First-principles data

Compound & Space group & System & Method & Remark & Result & experiment \\
\hline
HfNb2C2 & R-3m & - & LAK & - & calculated bandgap energy 0.00 eV & - \\
Sc$_{2}$N & P6$_{3}$mc, #186 & +3.6% (11-20) biaxial strain, out-of-plane dimension fixed & PET-MAD-S 1.6 (machine-learned potential) & - & energy relative to the unstrained structure 27.73 meV per atom; mean in-plane normal stress in the tension-positive convention 7.281 GPa & - \\
CuGeBi & F-43m, #216 & - & DFT (PBEsol) & - & V/N 21.2 Å3/atom & - \\
Ag$_{5}$Sn & R32, #155 & +2.4% (10-10) biaxial strain & r2SCAN meta-GGA & - & cell parameter along the c axis 14.82 Å; ρ 9.759 g/cm3; mean NN distance 2.880 Å; smallest first-neighbour distance of silver 2.872 Å; first-shell Ag bond distance (max.) 3.018 Å; strain component in the direction normal to (10-10) -2.384 % & - \\
Ba$_{2}$CN$_{2}$Cl$_{2}$ & C2/m, #12 & - & r2SCAN meta-GGA & - & mean bond length at the Cl site for 14-fold coordination 3.604 Å & - \\
PdInAgCu & P4mm & - & HSE06 hybrid DFT & - & V/N 16.6 Å3/atom & - \\
RbCrS$_{2}$ & R3m, #160 & -2% (10-10) biaxial strain & HSE06 hybrid DFT & without LO-TO splitting & highest phonon wavenumber at q = 0 (without LO–TO splitting) 354 cm-1 & - \\
MgNbPt$_{2}$ & P4/mmm, #123 & - & DFT-LDA & doubtful & mean Fermi velocity ⟨v$_{F}$⟩ 6.075 10⁵ m/s & - \\
SrAl$_{2}$Te$_{2}$Se$_{2}$ & Pnc2, #30 & - & MACE-MPA-0+D3(BJ) (machine-learned potential) & - & v$_{t}$ (polycrystal) 2.041 km/s; θ$_{D}$ from the mean sound velocity 218.5 K & - \\
Sr3Ag2Mg2P4 & P-3m1 & -2% biaxial strain in the (10-10) plane & DFT (PBEsol) & - & wavenumber of the lowest-lying optical phonon at the Brillouin zone centre (negative if imaginary) 59.13 cm-1 & - \\
Zr$_{2}$Fe$_{2}$Al & C2/m, #12 & - & HSE06 hybrid DFT & - & V/N 16.0 Å3/atom & - \\
Na$_{2}$LiAg$_{3}$C$_{6}$ & R32, #155 & ε_[11-20] = +0.75%, uniaxial & PET-MAD-S 1.6 (machine-learned potential) & - & V/N 19.9 Å3/atom & - \\
Cs$_{2}$RbAgF$_{4}$ & Immm, #71 & - & DFT (PBEsol) & - & total (electronic + ionic) dielectric constant 9.3 & - \\
NaIBr$_{2}$ & C2/m, #12 & - & r2SCAN meta-GGA & - & average electronic part of the relative permittivity 3.604; n$_{avg}$ (long-wavelength limit, mean over directions) 1.898 & - \\
BaAu$_{2}$AgZn$_{2}$ & P-3m1, #164 & - & mBEEF & doubtful: it includes the strain energy of another functional's geometry & ΔE$_{f}$ -0.49 eV/atom & - \\
V$_{6}$GaSb & Pm-3, #200 & - & optB86b-vdW & doubtful: it includes the strain energy of another functional's geometry & ΔE$_{f}$ -0.18 eV/atom & - \\
KTlS & P3m1, #156 & - & DFT (PBEsol) & - & wavenumber of the lowest-lying optical phonon at the Brillouin zone centre (negative if imaginary) 88.15 cm-1; average electronic part of the relative permittivity 5.764; n$_{avg}$ (long-wavelength limit, mean over directions) 2.401 & - \\
C40 tungsten disilicide & - & - & optB88-vdW & without LO-TO splitting & highest phonon wavenumber at q = 0 (without LO–TO splitting) 401 cm-1 & WSi2 (I4/mmm): highest zone-centre phonon 450 cm⁻¹ (film, Raman scattering) \\
cubic BaNbO$_{3}$ & - & - & rSCAN & - & V/N 14.0 Å3/atom & volume 13.18 Å³/atom (diffraction) \\
Y$_{4}$As$_{3}$S & Cmmm, #65 & - & HSE06 hybrid DFT & - & ΔE$_{f}$ -1.95 eV/atom & - \\
AlTiO₃ & R-3 & (0001) biaxial strain, ε = +1% & PBEsol+DMFT & - & largest local d moment surviving at long times in the paramagnet 0.653 μB; maximum short-time (τ = 0) d-shell moment 1.357 μB; mass enhancement m*/m 2.275 & - \\
RhCuGa$_{2}$ & I-4m2, #119 & in the CoCuGa$_{2}$ lattice & SCAN+rVV10 & - & calculated bandgap energy 0.00 eV & - \\
AlGa$_{2}$P$_{2}$Sb & Cm, #8 & +2% (100) biaxial strain & GW (G0W0 from HSE06) & - & calculated direct gap E$_{g}$,dir 1.768 eV & - \\
Sr$_{2}$GaO$_{3}$H & I4mm, #107 & - & AFQMC & - & cohesive energy 4.637 eV/atom & - \\